rhombohedral antimony selenide (R3̄m) / PBE+D3 / B_0: 33 GPa; vs expt.: Sb2Se3 (Pnma): bulk modulus = 32.7 GPa (powder, pressure-volume equation of state)
fluorite-type PtSn₂ / PET-OMAD-S (machine-learned potential) / B_0: 93 GPa
CsSnF3 (Pm-3m) / PBE+SOC / B_0: 41 GPa
Bi₂RuFeO₆ (R3) / PET-OMat-S (machine-learned potential) / B_0: 104 GPa
SrPbZr₂O₆ (Pmm2) / SevenNet-l3i5 (machine-learned potential) / B_0: 118 GPa
ordered AlSe₀.₇₅S₀.₂₅ (P3m1) / PBE+D3(BJ) / B_0: 32 GPa
CoNi₂Cu (P2/m) / EAM (force field) / B_0: 168 GPa
PtCdSeTe (P4/mmm) / GGA-PBEsol / B_0: 98 GPa
MoAs (I41md) / PET-OMAD-S (machine-learned potential) / B_0: 189 GPa
Sr₂SnPbO₆ (P4/mmm) / SevenNet-l3i5 (machine-learned potential) / B_0: 119 GPa
ordered Ba₀.₇₅Sr₀.₂₅O (Pm3̄m) / PET-OMat-S (machine-learned potential) / B_0: 69 GPa
platinum (Fm3̄m) / EAM (force field) / B_0: 237 GPa; vs expt.: bulk modulus = 275.3 GPa
simple cubic germanium (Pm3̄m) / GGA-PBEsol (remark: doubtful: the k-mesh, or the interpolation on it, may be too coarse) / B_0: 79 GPa; vs expt.: Ge (phase not stated): bulk modulus = 75.4 GPa (273 K, cubic, from single-crystal elastic constants)
ordered ZrS₁.₅Se₀.₅ (P3m1) / SevenNet-l3i5+D3(BJ) (machine-learned potential) / B_0: 39 GPa
gallium antimonide (P6₃/mmc) / PET-OMat-S (machine-learned potential) / B_0: 55 GPa; vs expt.: GaSb (F-43m): bulk modulus = 56.5 GPa
B2NAs (P3m1) / DFT-LDA / B_0: 201 GPa